rock salt NaCl (space group Fm-3m) ((110) biaxial strain, ε = +1.6%) was studied in DFT-PBEsol, where its lowest zone-center optical phonon frequency (negative if imaginary) equals 144.8 cm⁻¹, its ε_∞ (isotropic average) equals 2.550 and its directionally averaged long-wavelength refractive index equals 1.597. As measured, unstrained NaCl (Fm-3m) has an electronic permittivity of 2.34. As measured, unstrained NaCl (halite, cubic, Fm-3m) has a refractive index of 1.544 (at 589 nm).

KGeP (space group R3m) was studied in PET-OMat-S (machine-learned potential), where its modulus of rigidity (Hill average) equals 22.98 GPa, its Young's modulus (Voigt–Reuss–Hill average) equals 56.01 GPa, its C11 equals 73.19 GPa, its C12 equals 16.48 GPa, its C13 equals 13.71 GPa and its C33 equals 65.31 GPa.

LuCo2Ge2 (space group I4/mmm) was studied in MS-B86bl, where its density of electronic states g(E) within roughly 0.2 eV on either side of the Fermi level equals 0.412 states/eV per atom.

Mg3Ta2NbPt6 (space group Cmmm) was studied in DFT-PBEsol, where its aggregate compressional wave velocity V_P equals 4.580 km/s, its shear sound speed (polycrystalline) equals 2.605 km/s and its Debye temperature from elastic constants equals 344.6 K.

Ca3La2 (space group R-3m) (at 2 GPa) was studied in DFT-r2SCAN, where its density of electronic states g(E) within roughly 0.2 eV on either side of the Fermi level equals 1.207 states/eV per atom.

Within PET-OMAD-S (machine-learned potential), zinc blende MgSe (space group F-43m) ((111) in-plane biaxial strain of +2.4%, no out-of-plane cell relaxation) is found to have an E(ε) − E(0) of 9.134 meV per atom and a mean in-plane stress σ_∥ (positive = tensile) of 2.261 GPa.

Within GAM, Sc4PdNi2Cu (space group R-3m) is found to have a mean atomic volume of 18 A^3/atom.

BaSrMg4In2Ga2 (space group Amm2) was studied in DFT-PBEsol (remark: without LO-TO splitting), where its highest Γ-point phonon frequency equals 235 cm⁻¹.

Within TM, KCdP (space group P4/nmm) is found to have a ΔH_f of -0.4 eV per atom.

KCaClBr2 (space group Cmcm) was studied in DFT-HSE06, where its Debye temperature from elastic constants equals 198.2 K.

Y2ScInN4 (space group P4mm) ((001) biaxial strain, ε = -1%) was studied in DFT-r2SCAN, where its a-axis length equals 3.345 Å, its unit-cell edge length c equals 9.511 Å, its density equals 6.143 g/cm3, its average nearest-neighbour interatomic distance equals 2.296 Å, its d_min(Sc–first shell) equals 2.256 Å and its maximum first-shell Sc–neighbour separation r_max equals 2.365 Å.

Within DFT-r2SCAN, La2FeZnO6 (space group R-3) (at 10 GPa) is found to have a density of electronic states g(E) within roughly 0.2 eV on either side of the Fermi level of 0.132 states/eV per atom, a spin polarisation of the electronic states near the Fermi level of 99.97 % and a maximum local spin moment of 3.396 Bohr magnetons.

HfTeH2 (space group Pmn21) was studied in DFT-HSE06, where its lowest zone-center optical phonon frequency (negative if imaginary) equals 59.57 cm⁻¹.

Within SCAN, KBiS2 (space group P-3m1) is found to have a ΔH_f of -0.9 eV per atom.

Within r²SCAN+D3(BJ), YInO3 (space group Pnma) is found to have a mean atomic volume of 13 A^3/atom. As measured, YInO3 (P63cm) has a volume of 13.86 Å³/atom (diffraction).

Within DFT-HSE06, Mg5ZnTe6 (space group P-31m) (uniaxially strained by +1% along [0001]) is found to have a computed E_g (direct) of 0.585 eV, an E(ε) − E(0) of 0.690 meV per atom and a tension-positive uniaxial stress of 0.860 GPa.